DFT results

BF₁₅O₃Te₃ in P6₃/m, hexagonal, -1.5% biaxial strain in the (0001) plane / HSE06+D3 / lattice constant a 9.029 Å / lattice constant c 9.048 Å / density 3.778 g/cm³ / mean distance to the nearest neighbour 1.746 Å / shortest distance from Te to its first shell of neighbours 1.828 Å / longest distance from Te to its first shell of neighbours 1.874 Å; vs experimental value: unstrained BF15O3Te3 (P63/m): a = 9.218, c = 9.207 Å (diffraction)
In4Te2SeS in R3m / HSE06+D3 / lattice constant a 4.143 Å / lattice constant c 51.94 Å / density 5.327 g/cm³ / mean distance to the nearest neighbour 2.711 Å / shortest distance from In to its first shell of neighbours 2.587 Å / longest distance from In to its first shell of neighbours 2.802 Å
Al₇As₃Bi₂P₂ in R3m, rhombohedral, +0.8% biaxial strain in the (0001) plane / DFT-r2SCAN / lattice constant a 4.129 Å / lattice constant c 70.45 Å / density 4.279 g/cm³ / mean distance to the nearest neighbour 2.475 Å / shortest distance from P to its first shell of neighbours 2.368 Å / longest distance from P to its first shell of neighbours 2.479 Å
Ba₂Sc₂O₅ (barium scandium oxide) in P4/mmm, tetragonal / DFT-HSE06 / lattice constant a 4.139 Å / lattice constant c 8.232 Å / density 5.235 g/cm³ / mean distance to the nearest neighbour 2.219 Å
3R graphite (carbon), +1% uniaxial strain along [0001] / r2SCAN+rVV10 / lattice constant a 2.457 Å / lattice constant c 10.13 Å / density 2.260 g/cm³ / mean distance to the nearest neighbour 1.419 Å / shortest distance from C to its first shell of neighbours 1.419 Å / longest distance from C to its first shell of neighbours 1.419 Å; vs experimental value: unstrained C (pyrolytic carbon): density = 2.21 g/cm³; unstrained C (β graphite, R-3m): a = 2.461, c = 10.064 Å
CoFe₂Mn₄Ni₃Pd₂ in I4mm, tetragonal / DFT-PBEsol / lattice constant a 3.896 Å / lattice constant c 19.43 Å / density 8.774 g/cm³ / mean distance to the nearest neighbour 2.488 Å
Y₂NiGe₃ (yttrium nickel germanide) in P6/mmm, hexagonal, +1.5% biaxial strain in the (11-20) plane / DFT-r2SCAN / lattice constant a 8.231 Å / lattice constant c 4.141 Å / density 6.283 g/cm³ / mean distance to the nearest neighbour 2.549 Å / shortest distance from Y to its first shell of neighbours 3.093 Å / longest distance from Y to its first shell of neighbours 3.239 Å
S₅Sb₆Se in P1, triclinic, at 1 GPa / r2SCAN+D3(BJ) / lattice constant a 5.538 Å / lattice constant b 7.396 Å / lattice constant c 8.575 Å / density 5.126 g/cm³ / mean distance to the nearest neighbour 2.534 Å / shortest distance from Se to its first shell of neighbours 2.653 Å